K1 Na1 O6 Pd4 in R3m by GGA-PBE -> formation energy -0.74 eV per atom
α′-Ag3In in Pm-3m by PET-OMAD-S (machine-learned potential) -> volume 17.8 Å³ per atom; vs experiment: volume = 17.79 Å³/atom (diffraction)
Co1 Re3(10-10) surface in P6_3/mmc, 9.2-Å-thick slab by r2SCAN+rVV10 -> density of states within about 0.2 eV of the Fermi level 0.827 states/eV per atom
O3 Sn2 Zn1 in P2_1/m, two-dimensional crystal, layer count 2 by HSE03 -> calculated smallest direct gap 2.156 eV
NbSnS3Se in Cm, sheet, 1 layer by rVV10 -> ionization energy 5.75 eV
SnMoS4 in Cm by r²SCAN -> calculated band gap 0.00 eV
Br1 Cl1 Cs2 in P4/mmm, oxygen at the chlorine position, 1-in-8 replacement by r2SCAN+rVV10 (remark: doubtful: it includes the strain energy of another functional's geometry) -> substitution energy 3.36 eV
Te, film, in (0001) orientation,, approx. thickness 8 Å, S instead of the outermost Te by GGA-PBEsol (remark: doubtful) -> mean distance to the nearest neighbour 2.475 Å, distance from a replaced site to the nearest atom of the rest of the film 2.475 Å
Ge3 S1 Se3 Sn3 Te2 in Amm2 by GGA-PBEsol -> calculated band gap 0.00 eV
C2 Si1 W1 in R3m, boron at the silicon position, 1-in-7 replacement by GGA-PBEsol -> lattice constant a 3.068 Å, lattice constant c 16.82 Å, mean distance from the doped site to its 4 nearest neighbours 1.885 Å, change in volume per atom -0.936 %
Re8 Ti1 Zr3 in P3m1 by GGA-PBEsol -> formation energy -0.30 eV per atom
Al2 In1 O6 Sc1 in R3 by GGA-PBEsol -> formation energy -2.86 eV per atom
HfVMo2 in P2/m by rev-vdW-DF2 -> density of states within about 0.4 eV of the Fermi level 1.022 states/eV per atom
B2 Te5 in I4/m, germanium at the boron position, 1-in-8 replacement by GGA-PBEsol -> calculated widest gap near the Fermi level 0.221 eV, calculated gap between filled and empty levels 0.000 eV
Ge1 Ni2 Si1 Ti2 in P2_1/m by GGA-PBE -> lattice constant a 6.213 Å, lattice constant b 3.705 Å, lattice constant c 7.109 Å, density 6.370 g/cm³, mean distance to the nearest neighbour 2.423 Å, β of the conventional cell 90.53 °
NbAs2 in I4/mmm, neutral As-on-Nb antisite, 27-atom cell by LDA -> density of states within about 0.4 eV of the Fermi level 0.445 states/eV per atom